Hf2NbCN2 (P3m1)
functional: PET-OMAD-S (machine-learned potential)
E_form: -1.50 eV atom⁻¹

MgZn2SSe2 (I-4m2)
functional: GGA-PBEsol
a-axis lattice constant: 3.973 angstrom
lattice constant c: 17.06 angstrom
calculated density: 4.255 g/cm³
mean distance to the closest neighbouring atom: 2.414 angstrom

wurtzite ZnO (P63mc), +0.75% uniaxial strain along [0001]
functional: GGA-PBEsol
calculated direct band gap: 0.705 eV
experiment: unstrained ZnO (P63mc): band gap 3.4 eV (0 K)

NbW3 (Pm-3m, no. 221), on the lattice of NbIr3
functional: PET-OMAD-S (machine-learned potential)
C11: 162.8 GPa
C12: 499.7 GPa
C44: -62.27 GPa

wurtzite AlN (P63mc), -0.5% biaxial strain in the (10-10) plane
functional: PBE+D3(BJ)
atomic volume: 10.3 Å³ per atom
experiment: unstrained AlN (P63mc): volume 10.43 Å³/atom (diffraction)

epsilon-titanium hydride (I4/mmm, no. 139), at 2.5 GPa
functional: r²SCAN
resistivity ρ at 300 K: 20.8 uOhm cm
experiment: TiH2 (Fm-3m) at ambient pressure: resistivity 71 μΩ cm (polycrystal, 298 K, AC impedance at 10 Hz)

GaBAs2 (P-4m2), -1.2% uniaxial strain along [110]
functional: GGA-PBEsol
modulus of rigidity (Hill average): 67.38 GPa
aggregate Young's modulus Y (VRH): 164.6 GPa
strain energy: 1.067 meV/atom
uniaxial stress (tension positive): -1.410 GPa
Voigt-Reuss-Hill Poisson ratio ν_VRH: 0.222

SrGe2 (strontium digermanide) (P6/mmm, no. 191)
functional: GGA-PBEsol
(ρλ)_ab: 12.39 10⁻¹⁶ Ω m²
ρ0 × λ (∥ c): 26.66 10⁻¹⁶ Ω m²

TiNbC (P3m1)
functional: GGA-PBEsol
(ρλ)_ab: 8.067 10⁻¹⁶ Ω m²
ρ0 × λ (∥ c): 9.632 10⁻¹⁶ Ω m²

NiAs-type SnCu (P63/mmc, no. 194), +2.4% biaxial strain in the (0001) plane, other dimensions held
functional: GGA-PBEsol
density of states N(E) averaged over approximately EF ± 0.2 eV: 0.328 states/eV per atom
mean Fermi speed: 11.17 10⁵ m/s
direction-averaged ωp: 8.088 eV
basal-plane Drude plasma energy ħω_p: 8.411 eV
Drude plasma energy ħω_p along the c axis: 7.399 eV
(ρλ)_avg over directions: 9.090 10⁻¹⁶ Ω m²

YBi2O4I (P4/mmm, no. 123)
functional: GGA-PBEsol
E_form: -2.01 eV atom⁻¹

Al (Fm-3m), +1% uniaxial strain along [001]
functional: GGA-PBEsol
atomic volume: 16.2 Å³ per atom
experiment: unstrained Al (Fm-3m): volume 16.41 Å³/atom (diffraction)

hexagonal indium nitride, +1.2% biaxial strain in the (0001) plane
functional: PBEsol on HSE06 bands+SOC
remark: doubtful
mean in-plane hole mobility at 300 K (plane of strain): 45.96 cm2/V·s
experiment: unstrained InN (wurtzite, P63mc): hole mobility 30 cm²/(V s) (300 K)

face-centered cubic iridium
functional: MEAM (force field)
atomic volume: 14.2 Å³ per atom
experiment: volume 14.15 Å³/atom (diffraction)

B2NP (P-4m2, no. 115), +0.5% uniaxial strain along [001]
functional: GGA-PBEsol
B0: 229 GPa

CdAlGaS4 (I-4, no. 82)
functional: LDA
atomic volume: 21.2 Å³ per atom

PdSe (palladium(II) selenide) (P63/mmc, no. 194)
functional: GGA-PBEsol
calculated density: 8.629 g/cm³
mean distance to the closest neighbouring atom: 2.619 angstrom
a-axis lattice constant: 3.822 angstrom
lattice constant c: 5.639 angstrom
average Se-site bond length (6 nearest neighbors): 2.619 angstrom
experiment: PdSe (P42/m): density 7.8 g/cm³

CaPb3 (Pm-3m)
functional: GGA-PBEsol
calculated density: 9.534 g/cm³
mean distance to the closest neighbouring atom: 3.441 angstrom
a-axis lattice constant: 4.866 angstrom
average distance between Ca and its 12 nearest neighbours: 3.441 angstrom
average distance between Pb and its 12 nearest neighbours: 3.441 angstrom
experiment: a = 4.901 Å (ordered Cu3Au type)

rutile germanium dioxide (P42/mnm, no. 136)
functional: GGA-PBE
atomic volume: 9.8 Å³ per atom
experiment: volume 9.23 Å³/atom (diffraction)

L21 TiPd2Al
functional: PET-OMAD-S (machine-learned potential)
atomic volume: 14.7 Å³ per atom

RbLi3I4 (Pm-3m, no. 221)
functional: GGA-PBEsol
atomic volume: 33.8 Å³ per atom

MgCN2 (magnesium cyanamide) (R-3m, no. 166), +1.2% biaxial strain in the (0001) plane
functional: BLYP
mh* (harmonic average over directions): 1.287 mₑ
strain energy: 1.466 meV/atom
avg. in-plane stress (+ = tension): 1.872 GPa

CaPd (Pm-3m, no. 221), on the lattice of CaCd
functional: r²SCAN
C44: 7.92 GPa
direction-averaged ωp: 4.412 eV
(ρλ)_avg over directions: 19.50 10⁻¹⁶ Ω m²
Voigt-Reuss-Hill Poisson ratio ν_VRH: 0.215
longitudinal wave velocity of the polycrystalline aggregate: 2.621 km s⁻¹
vt (polycrystal): 1.579 km s⁻¹

BaCd (Pm-3m, no. 221)
functional: r²SCAN
density of states N(E) averaged over approximately EF ± 0.2 eV: 0.734 states/eV per atom
mean Fermi speed: 6.214 10⁵ m/s
direction-averaged ωp: 4.596 eV
(ρλ)_avg over directions: 15.81 10⁻¹⁶ Ω m²